ZrGeO₄ in Cmmm (under biaxial strain of +1.6% in the (010) plane) was studied in rigid-ion Morse (force field), where its cell volume per atom equals 11 Å3/atom. Experiment gives unstrained ZrGeO4 (I41/a) a volume of 10.41 Å³/atom (diffraction).